Computed values

Calculations on Si substituting for N in GaAlNP (Pmm2) (12.5% Si) with GGA-PBEsol (remark: doubtful: the average over energy may be far from the value at the Fermi level itself, and can even change the other way) yield a density of states N(E) averaged over approximately EF ± 0.4 eV of 0.113 states/eV per atom.

With r²SCAN, we obtain for V2TaNbO8 (No. 21) a density of states N(E) averaged over approximately EF ± 0.4 eV of 0.323 states/eV per atom, a spin polarisation in the vicinity of the Fermi level of 91.70 %, a largest local magnetic moment (spin contribution) of 1.848 μB and an E_mix (ref. VNbO4 and VTaO4, both I-4m2) of 1.266 meV/atom.

With rev-vdW-DF2, we obtain for WN (P63mc) a density of states N(E) averaged over approximately EF ± 0.4 eV of 0.654 states/eV per atom.

With GGA-PBE, we obtain for In3GaN2As2 (No. 6) a density of states N(E) averaged over approximately EF ± 0.4 eV of 0.145 states/eV per atom and an E_mix (ref. In2NAs and Ga2NAs, both Pmn21) of 46.08 meV/atom.

Calculations on an O atom occupying a N lattice site in NbMoCN (No. 160) (O doping level: 14.3%) with GGA-PBE yield a density of states N(E) averaged over approximately EF ± 0.4 eV of 0.403 states/eV per atom.

With GGA-PBEsol, we obtain for a neutral As antisite on the Ga site in GaAl2As3 (No. 12) (30-atom supercell) a density of states N(E) averaged over approximately EF ± 0.4 eV of 0.415 states/eV per atom.

Calculations on a Fe atom occupying a Ni lattice site (next to 3 Au, 1 Cu, 6 Ni and 4 Sn) in Ni4AuCuSn2 (No. 166) (substituted fraction x = 1/16) with r²SCAN yield a density of states N(E) averaged over approximately EF ± 0.4 eV of 0.517 states/eV per atom, a spin polarisation in the vicinity of the Fermi level of -6.45 %, a cell spin magnetic moment of 2.725 μB and a largest local magnetic moment (spin contribution) of 2.572 μB.

With GGA-PBEsol, we obtain for a Ga atom occupying a Sn lattice site (next to 3 Ge and 1 Si) in SnGeSi (No. 156) (Ga doping level: 25%) a density of states N(E) averaged over approximately EF ± 0.4 eV of 0.184 states/eV per atom.

Calculations on 2H-BaCoO3 (No. 194) with GGA-PBEsol yield a density of states N(E) averaged over approximately EF ± 0.4 eV of 0.438 states/eV per atom, a spin polarisation in the vicinity of the Fermi level of -74.98 % and a largest local magnetic moment (spin contribution) of 0.775 μB. Measurements on it find an ordered moment of 0.53 μB (hexagonal, chains of face-sharing CoO6 octahedra, for Co, neutron powder diffraction).

Calculations on a neutral missing Zr atom in cubic ZrN (32-atom supercell) with AM05 yield a density of states N(E) averaged over approximately EF ± 0.4 eV of 0.322 states/eV per atom.

With GGA-PBEsol, we obtain for a neutral Sn antisite on the Cu site in NiAs-type SnCu (32-atom supercell) a density of states N(E) averaged over approximately EF ± 0.4 eV of 0.367 states/eV per atom.

Calculations on a neutral Cu antisite on the Co site in CoCu5 (No. 166) (24-atom supercell) with WC yield a density of states N(E) averaged over approximately EF ± 0.4 eV of 0.665 states/eV per atom, a spin polarisation in the vicinity of the Fermi level of -51.80 %, a cell spin magnetic moment of 4.76 μB and a largest local magnetic moment (spin contribution) of 1.473 μB.

With r²SCAN, we obtain for ZrRuSi (No. 189) (remark: doubtful) a density of states N(E) averaged over approximately EF ± 0.4 eV of 0.422 states/eV per atom.

With GGA-PBEsol, we obtain for a Bi atom occupying a Ge lattice site in Sn2CGe (No. 156) (substituted fraction x = 1/9) a density of states N(E) averaged over approximately EF ± 0.4 eV of 0.266 states/eV per atom.

With GGA-PBE, we obtain for a Pb atom occupying a Sn lattice site (site 1 of 3) in Au2CuSn3 (No. 164) (substituted fraction x = 1/18) a density of states N(E) averaged over approximately EF ± 0.4 eV of 0.325 states/eV per atom.

With GGA-PBE, we obtain for a Zn atom occupying an Al lattice site in B2 NiAl (No. 221) (substituted fraction x = 1/16) a density of states N(E) averaged over approximately EF ± 0.4 eV of 0.429 states/eV per atom.

Calculations on a neutral missing W atom (site 2 of 2) in NbW2Mo2C5 (No. 156) (40-atom supercell) with GGA-PBEsol yield a density of states N(E) averaged over approximately EF ± 0.4 eV of 0.325 states/eV per atom.

Calculations on Ti2P (No. 157) with LAK (remark: doubtful) yield a density of states N(E) averaged over approximately EF ± 0.4 eV of 0.665 states/eV per atom.

With GGA-PBEsol, we obtain for an O atom occupying a N lattice site (site 3 of 3) in Ti6CN5 (No. 12) (O doping level: 10%) a density of states N(E) averaged over approximately EF ± 0.4 eV of 0.381 states/eV per atom.

With LAK, we obtain for RuNiAl6 (No. 187) a density of states N(E) averaged over approximately EF ± 0.4 eV of 0.276 states/eV per atom.

With DFT-LDA, we obtain for a Nb atom occupying a vanadium lattice site in HfVS4 (No. 164) (substituted fraction x = 1/4) a density of states N(E) averaged over approximately EF ± 0.4 eV of 0.399 states/eV per atom, a spin polarisation in the vicinity of the Fermi level of 55.47 %, a cell spin magnetic moment of 3.825 μB and a largest local magnetic moment (spin contribution) of 1.177 μB.

Calculations on a neutral Ag vacancy in AgAl (R-3m) (32-atom cell) with GGA-PBE yield a density of states N(E) averaged over approximately EF ± 0.4 eV of 0.351 states/eV per atom.

Calculations on TaNbCN (No. 156) with GGA-PBEsol yield a density of states N(E) averaged over approximately EF ± 0.4 eV of 0.503 states/eV per atom.

With GFN1-xTB (tight binding), we obtain for a W atom occupying a Mo lattice site in MoNbSe4 (No. 187) (substituted fraction x = 1/4) a density of states N(E) averaged over approximately EF ± 0.4 eV of 0.534 states/eV per atom.